Calculated properties

## Si3H, sheet
PBEsol results
ionization potential (IP): 4.77 eV

## SiO2 [I-4], (110) surface, 6.3 Å film
PBE results
ionization potential (IP): 8.13 eV
expt.: SiO2 (amorphous): ionisation energy 9.4 eV

## SnHfS3 [Pnma], (010) surface, 7.4 Å film
HSE06 results
ionization potential (IP): 6.35 eV

## tetragonal NiCuAl2 [P4/mmm, no. 123], (110) surface plane, t_film = 6.2 Å
PBE results
mean NN distance: 2.499 Å
distance between the top and bottom atomic planes of the slab: 4.286 Å
shortest interatomic distance: 2.416 Å

## trigonal TaWC [P3m1, no. 156], neutral vacancy on the tantalum sublattice (VTa), pure-element reservoirs, 27-atom supercell
PET-OMat-S (machine-learned potential) results
defect formation enthalpy ΔHf: 3.67 eV

## monoclinic W2Mo2SeTe7 [Pm, no. 6]
PBE+D3(BJ) results
electronic DOS in a window of about ±0.4 eV centered on the Fermi energy: 0.321 states/eV per atom

## orthorhombic Ti2Pd3 [Cmcm, no. 63], (001) surface plane, t_film = 9.1 Å
PBEsol results
E_vac − EF: 4.44 eV

## monoclinic Fe2CoNi [Cm, no. 8], (010) surface plane, t_film = 7.5 Å
PBE results
mean NN distance: 2.403 Å
distance between the top and bottom atomic planes of the slab: 6.152 Å
shortest interatomic distance: 2.357 Å

## tetragonal SrLaCuO4 [I4mm, no. 107], neutral vacancy on the oxygen sublattice (VO) (next to 1 Cu and 1 La), simulation box of 35 atoms
PBEsol results
mean radial displacement of the defect's first coordination shell (positive outward): 0.074 Å
maximum host-atom displacement Δr_max: 0.176 Å

## WGeSi [Amm2], In substituting for Ge (next to 5 Ge and 5 W), 1 in 8
PW91 results
remark: doubtful: it includes the strain energy of another functional's geometry
substitutional energy: 1.10 eV

## tetragonal Li8PNH2 [I-4, no. 82]
LDA (VWN) results
remark: doubtful: it includes the strain energy of another functional's geometry
energy of mixing ΔE_mix (reference states: Li4NH and Li4PH, both in space group I41/a): 31.81 meV atom⁻¹

## calcite-type sodium nitrate, magnesium incorporated on the sodium sublattice (MgNa), 1/8 substitution
r²SCAN results
substitutional energy: -0.06 eV

## cubic palladium [Fm-3m, no. 225], (111) surface plane, t_film = 17.9 Å
WC results
E_vac − EF: 5.38 eV
expt.: work function 5.44 eV ((111) face)

## Ca2N [R-3m], (11-20) surface, 5.3 Å film
PBEsol results
surface energy per unit area: 0.95 J/m²

## trigonal CGeSi6 [P3m1, no. 156]
PET-MAD-S 1.6 (machine-learned potential) results
volume per atom: 17.8 Å^3/atom

## Co2NiSi6 [Immm], (100) surface, 5.7 Å film
PBE results
E_vac − EF: 4.87 eV